{"formula": "Al2 Li3", "sg": "R-3m, #166", "case": "on the lattice of Li3In2", "xc": "DFT-PBE", "ρλ along the c-axis [10⁻¹⁶ Ω m²]": 21.39}
{"formula": "Al4 As2 P1 Sb1", "sg": "Cm, #8", "xc": "PET-MAD-S 1.6+D3(BJ) (machine-learned potential)", "bulk elastic modulus [GPa]": 67}
{"formula": "In3GaBi4", "sg": "P-43m", "xc": "WC", "volume per atom [Å3/atom]": 36.9}
{"formula": "Hf2PtS5Se", "case": "sheet", "xc": "BLYP", "remark": "doubtful", "E_vac − E_CBM [eV]": 4.60}
{"formula": "O6 Pb2 Ti1 Zr1", "sg": "P4mm, #99", "case": "+2.4% biaxial strain in the (001) plane, other dimensions held", "xc": "DFT-HSE06", "theoretical minimum vertical band gap [eV]": 3.406}
{"formula": "S2 Sn1", "case": "2D sheet, +0.75% biaxial strain in its plane", "xc": "DFT-PBEsol", "E_strained − E_unstrained [meV atom⁻¹]": 1.136, "avg. in-plane σ2D (tension > 0) [N/m]": 0.674}
{"formula": "B8 Nb1 Ta1 Ti2", "sg": "Pmmm, #47", "case": "-1.5% biaxial strain in the (100) plane", "xc": "PET-OMat-S (machine-learned potential)", "volume per atom [Å3/atom]": 8.7}
{"formula": "Pb3 S9 Ti2 Zr1", "sg": "P-3m1, #164", "xc": "MACE-MPA-0 (machine-learned potential)", "remark": "without LO-TO splitting", "highest Γ-point phonon frequency [1/cm]": 456}
{"formula": "MnFePd3Ni3", "sg": "Amm2", "case": "-0.75% uniaxial strain along [010]", "xc": "DFT-PBE", "net magnetization [Bohr magnetons per atom]": 1.20}
{"formula": "zinc-blende HgSe", "sg": "F-43m, #216", "case": "at 1 GPa", "xc": "HSEsol", "theoretical electronic band gap [eV]": 0.00, "lab value": "HgSe (F-43m) at ambient pressure: band gap = 0.0 eV (zero-gap material)"}
{"formula": "HfZrO4", "sg": "R-3m", "xc": "DFT-PBEsol", "volume per atom [Å3/atom]": 10.7}
{"formula": "Cu2NiBi", "sg": "Fm-3m", "xc": "DFT-PBEsol", "N(E) within ~0.2 eV of EF [states/eV per atom]": 0.371, "average Fermi velocity [10⁵ m/s]": 6.008}
{"formula": "Hf3 La4 O12", "sg": "R-3, #148", "xc": "DFT-PBE", "reciprocal of the direction-averaged inverse hole effective mass [m₀]": 1.114}
{"formula": "ordered Sn0.25Si0.75C", "sg": "Amm2, #38", "xc": "DFT-PBE", "theoretical minimum vertical band gap [eV]": 1.327}
{"formula": "ordered SnS0.25Se0.75", "sg": "Pm, #6", "xc": "PBE0", "theoretical minimum vertical band gap [eV]": 2.092, "lab value": "SnS0.25Se0.75 (alloy, Pnma): band gap = 0.99 eV (77 K)"}
{"formula": "Al2 Lu1 O6 Y1", "sg": "P4/mmm, #123", "xc": "HSE06@PBE", "theoretical minimum vertical band gap [eV]": 5.516}
{"formula": "As2 B1 Ga1", "sg": "R3m, #160", "xc": "MACE-MPA-0 (machine-learned potential)", "wavenumber of the lowest-lying optical phonon at the Brillouin zone centre (negative if imaginary) [1/cm]": 85.31}
{"formula": "Hf2 K1 O6 Y1", "sg": "I-42m, #121", "xc": "MACE-MPA-0+D3(BJ) (machine-learned potential)", "volume per atom [Å3/atom]": 13.2}
{"formula": "rutile (TiO2)", "case": "+0.5% biaxial strain in the (001) plane", "xc": "r2SCAN+D3(BJ)", "remark": "without LO-TO splitting", "highest Γ-point phonon frequency [1/cm]": 812, "lab value": "unstrained TiO2 (rutile, P42/mnm): highest zone-centre phonon = 826 cm⁻¹ (Raman)"}
{"formula": "Al1 B1 Sb2", "case": "2D sheet", "xc": "HSE06@PBE", "ionisation energy [eV]": 5.05}
{"formula": "zinc-blende ZnS", "sg": "F-43m", "case": "at 2 GPa", "xc": "DFT-PBEsol", "theoretical minimum vertical band gap [eV]": 2.437, "lab value": "ZnS (β, F-43m) at ambient pressure: band gap = 3.6 eV (0 K)"}
{"formula": "Se4 Sn1 Ta1", "sg": "P2/m, #10", "xc": "DFT (LDA)", "heat of formation [eV atom⁻¹]": -0.55}
{"formula": "Au1 Cu5 Sn6", "sg": "C2/m, #12", "xc": "SevenNet-l3i5 (machine-learned potential)", "G_Hill [GPa]": 17.74, "Young's modulus (Voigt–Reuss–Hill average) [GPa]": 49.26, "Poisson's ratio (Hill)": 0.388, "longitudinal acoustic velocity (polycrystalline average) [km s⁻¹]": 3.386, "transverse wave speed cT in a polycrystalline solid [km s⁻¹]": 1.448, "θD from the mean sound velocity [K]": 179.3}
{"formula": "Ba2 Fe1 Nb1 O6", "sg": "Amm2, #38", "xc": "DFT-r2SCAN", "N(E) within ~0.2 eV of EF [states/eV per atom]": 0.137, "spin polarization near EF [%]": -62.82, "largest atomic spin magnetic moment [μB]": 3.986}